TaMnRh6 (P4/mmm)
functional: PBEsol+SOC
density of states N(E) averaged over approximately E<sub>F</sub> ± 0.4 eV: 0.992 states/eV per atom
largest single-site spin moment (m<sub>max</sub>): 3.252 Bohr magnetons
highest atom-resolved orbital moment m<sub>L</sub> in absolute value: 0.043 Bohr magnetons

orthorhombic Al<sub>4</sub>PtNiCo<sub>10</sub> (No. 44)
functional: PBEsol
density of states N(E) averaged over approximately E<sub>F</sub> ± 0.4 eV: 1.215 states/eV per atom
spin polarisation in the vicinity of the Fermi level: -62.65 %
largest single-site spin moment (m<sub>max</sub>): 1.329 Bohr magnetons
mixing energy relative to Co<sub>5</sub>NiAl<sub>2</sub> and Co<sub>5</sub>PtAl<sub>2</sub> in the Amm2 structure: 1.876 meV per atom

monoclinic AlCoLa (010) surface (No. 12), 4.4 Å film
functional: SevenNet-0 (machine-learned potential)
surface formation energy: 1.07 J/m^2

monoclinic zinc molybdate (001) surface (No. 13), 4.9 Å film
functional: HSE06
conduction band minimum below the vacuum level: 3.98 eV

cubic Pb<sub>5</sub>Co<sub>11</sub> (No. 221)
functional: SevenNet-0 (machine-learned potential)
bulk modulus B: 135 GPa

tetragonal FeMn<sub>2</sub>B<sub>2</sub> (No. 127)
functional: r2SCAN
density of states N(E) averaged over approximately E<sub>F</sub> ± 0.2 eV: 0.494 states/eV per atom
spin polarisation in the vicinity of the Fermi level: 40.84 %
largest single-site spin moment (m<sub>max</sub>): 2.452 Bohr magnetons

cubic Cr<sub>2</sub>MgTe<sub>4</sub> (No. 227), Cu<sub>i</sub><sup>0</sup> center, 28-atom cell, from the pure elements
functional: MACE-MPA-0 (machine-learned potential)
ΔE<sub>f</sub>: 0.37 eV

Na2CdGeSe4 (I-4)
functional: SG4
theoretical maximum gap around the Fermi energy: 1.582 eV
theoretical electronic gap between occupied and empty levels: 1.582 eV

monoclinic SnZrS<sub>4</sub> (100) surface (No. 4), 18.7 Å film
functional: PBEsol
conduction band minimum below the vacuum level: 5.87 eV

monoclinic HfS<sub>2</sub>Br<sub>2</sub> (No. 12)
functional: rev-vdW-DF2
m<sub>e</sub>*: 1.23 m₀

tetragonal ZnCu<sub>5</sub>O<sub>8</sub> (No. 119), Li<sub>Cu</sub> center (4-fold site), 1 in 10
functional: LDA
remark: doubtful: the run may have ended in a false, metastable or unconverged electronic or spin state
density of states N(E) averaged over approximately E<sub>F</sub> ± 0.4 eV: 0.980 states/eV per atom
M<sub>tot</sub> per cell: 0.020 Bohr magnetons
largest single-site spin moment (m<sub>max</sub>): 0.005 Bohr magnetons

tetragonal Pd<sub>5</sub>YCaSi<sub>2</sub> (No. 123), Sc<sub>Y</sub> center, 1 in 4
functional: r2SCAN
substitution energy E<sub>sub</sub>: 0.71 eV

tetragonal Al<sub>2</sub>YLa (110) surface (No. 123), 5.2 Å film
functional: r2SCAN+rVV10
density of states N(E) averaged over approximately E<sub>F</sub> ± 0.2 eV: 0.722 states/eV per atom

tetragonal Ru<sub>2</sub>GdSi<sub>2</sub> (No. 139), Ga<sub>Si</sub> center, 10% Ga
functional: PBEsol
lattice constant a: 4.159 angstrom
lattice constant c: 9.565 angstrom
average nearest-neighbor distance at the 5-coordinate dopant site: 2.469 angstrom
atomic volume change ΔΩ/Ω<sub>0</sub>: 0.768 %

monoclinic Al<sub>5</sub>Ga<sub>3</sub>N<sub>8</sub> (No. 6), Mg<sub>Al</sub> center (site 3 of 4), 1 in 10
functional: r2SCAN
remark: doubtful: the moment doesn't fit the electron count, so bands are partly filled on this k-mesh
M<sub>tot</sub> per cell: 0.799 Bohr magnetons
largest single-site spin moment (m<sub>max</sub>): 0.164 Bohr magnetons

rhombohedral Ga<sub>2</sub>PdRhSc<sub>4</sub> (No. 166), Y<sub>Sc</sub> center (next to 4 Ga, 3 Pd and 1 Rh), 1 in 16
functional: PBEsol
substitution energy E<sub>sub</sub>: 0.26 eV

Rh5Sn (Cmmm), (010) surface, 17.4 Å film
functional: PBEsol
surface formation energy: 2.84 J/m^2

Ga2SSe2 (Cm), (010) surface, 11.3 Å film
functional: LDA
remark: doubtful: it includes the strain energy of another functional's geometry
surface formation energy: 0.41 J/m^2

hexagonal Al<sub>3</sub>PdRh<sub>2</sub>Hf<sub>3</sub> (10-10) surface (No. 189), 12.3 Å film
functional: HSE06
remark: doubtful: it includes the strain energy of another functional's geometry
surface formation energy: 2.26 J/m^2

monoclinic Zn<sub>3</sub>Ni<sub>2</sub>Hf<sub>2</sub> (001) surface (No. 12), 11.6 Å film
functional: vdW-DF-C09
electron work function: 3.50 eV

orthorhombic barium zincate (No. 33)
functional: HSE06
volume per atom: 17.2 Å³/atom
lab value: BaZnO2 (P3121): volume = 16.84 Å³/atom (diffraction)

tetragonal In<sub>3</sub>Y<sub>2</sub>La (110) surface (No. 123), 10.6 Å film
functional: PBEsol
density of states N(E) averaged over approximately E<sub>F</sub> ± 0.2 eV: 0.719 states/eV per atom

La9AlSn2 (P4/mmm), Sb substituting for Sn, 1 in 4
functional: r2SCAN
density of states N(E) averaged over approximately E<sub>F</sub> ± 0.4 eV: 1.158 states/eV per atom

orthorhombic SnSi<sub>5</sub>C<sub>3</sub>Ge<sub>3</sub> (No. 25), As<sub>C</sub> center (site 1 of 3), 1 in 12
functional: PBEsol
density of states N(E) averaged over approximately E<sub>F</sub> ± 0.4 eV: 0.129 states/eV per atom

Ta5WRu6 (Immm)
functional: optB88-vdW
density of states N(E) averaged over approximately E<sub>F</sub> ± 0.4 eV: 0.541 states/eV per atom

cubic SnCr<sub>4</sub>S<sub>8</sub> (001) surface (No. 216), 5.0 Å film
functional: MACE-MPA-0 (machine-learned potential)
surface formation energy: 0.29 J/m^2

BaAgF6 (C2/m)
functional: SevenNet-0 (machine-learned potential)
remark: doubtful
lowest optical phonon frequency at Γ (imaginary shown as negative): 42.82 cm-1

tetragonal indium bismuthide (No. 129), Ru<sub>In</sub> center, 1 in 16
functional: PBEsol
remark: doubtful
substitution energy E<sub>sub</sub>: 1.30 eV

Pd2In3 (P-3m1), Pb substituting for In (6-fold site), 1 in 18
functional: PBEsol
substitution energy E<sub>sub</sub>: 0.85 eV

Cu<sub>2</sub>Ba<sub>2</sub>O<sub>3</sub>, (100) thin film, about 13 Å thick (on the ordered crystal's own axes), with Pb for the outermost Ba
functional: HSE06
VBM depth below vacuum: 5.12 eV

tetragonal WCuBa<sub>2</sub>O<sub>6</sub> (No. 139), V<sub>Ba</sub><sup>0</sup> center, 30-atom cell
functional: optPBE-vdW
remark: doubtful: the moment doesn't fit the electron count, so bands are partly filled on this k-mesh
M<sub>tot</sub> per cell: 3.114 Bohr magnetons
largest single-site spin moment (m<sub>max</sub>): 0.645 Bohr magnetons

triclinic Y<sub>6</sub>SbP<sub>2</sub>Se<sub>3</sub> (No. 2), S<sub>P</sub> center, 1 in 6
functional: BEEF-vdW
remark: doubtful: it includes the strain energy of another functional's geometry
substitution energy E<sub>sub</sub>: -0.47 eV